Simulation summary

When RbNd2CuS4 (Cmcm) is measured, the volume is 24.82 Å³/atom (diffraction).
Task: estimate the r2SCAN result for RbNd2CuS4 (space group Cmcm).
Answer: volume 25 Å³ per atom

Q: What does r2SCAN give for CsNi3TlSe2 (space group R-3m)?
A: The volume is 26 Å³ per atom.

Task: estimate the r2SCAN result for Sc5Si3 (space group P6_3/mcm).
Answer: volume 20 Å³ per atom

Q: What does r2SCAN give for NaIr2O6 (space group P-31m)?
A: The volume is 13 Å³ per atom.

When YIr2 (Fd-3m) is measured, the volume is 17.75 Å³/atom (diffraction).
Task: estimate the r2SCAN result for cubic Laves phase YIr2.
Answer: volume 18 Å³ per atom

Q: What does r²SCAN+rVV10 give for CsGaI3 (space group R-3m)?
A: The volume is 46 Å³ per atom.

Task: estimate the PBEsol result for V3AuN (space group Pm-3m).
Answer: volume 12 Å³ per atom

Task: estimate the HSE06 result for La(CN2)F (space group Pmmm).
Answer: volume 21 Å³ per atom

Task: estimate the r2SCAN result for NaAuO2 (space group C2/m).
Answer: volume 13 Å³ per atom

Measurements on GdAg2In (Fm-3m) find a volume of 21.12 Å³/atom (diffraction).
Task: estimate the r2SCAN result for GdAg2In (space group Fm-3m).
Answer: volume 21 Å³ per atom

Q: What does r²SCAN+rVV10 give for Rb3Na5Ti4O12 (space group P2)?
A: The volume is 14 Å³ per atom.

Task: estimate the PBEsol result for MgIr2Zn (space group Fm-3m).
Answer: volume 14 Å³ per atom

Task: estimate the r²SCAN+rVV10 result for LuAgSe2 (space group P212121).
Answer: volume 24 Å³ per atom

Task: estimate the r2SCAN result for IrBe2Zn (space group Fm-3m).
Answer: volume 11 Å³ per atom

Q: What does r2SCAN give for Zr2NiP2 (space group P6_3/mmc)?
A: The volume is 16 Å³ per atom.

Q: What does r²SCAN+rVV10 give for Rb2HgTe2 (space group C2/m)?
A: The volume is 45 Å³ per atom.

Q: What does r2SCAN give for NaInPb6 (space group P-6m2)?
A: The volume is 30 Å³ per atom.

Task: estimate the PBE result for Y4ScGe3 (space group P-31m).
Answer: volume 24 Å³ per atom

Q: What does r2SCAN give for Ba2Au3Ge5 (space group P4mm)?
A: The volume is 23 Å³ per atom.

Q: What does r2SCAN give for Ca2Al3Si (space group P-6m2)?
A: The volume is 24 Å³ per atom.

Task: estimate the r2SCAN result for Sr3Pb5TeBr14 (space group Imm2).
Answer: volume 32 Å³ per atom

Task: estimate the PBE result for Hf3CON (space group Imm2).
Answer: volume 12 Å³ per atom

Task: estimate the r2SCAN result for TlAgHfTe3 (space group Cmcm).
Answer: volume 30 Å³ per atom

Experiment gives Zn2SiO4 (R-3) a volume of 12.46 Å³/atom (diffraction).
Q: What does HSE06 give for Zn2SiO4 phase II?
A: The volume is 11 Å³ per atom.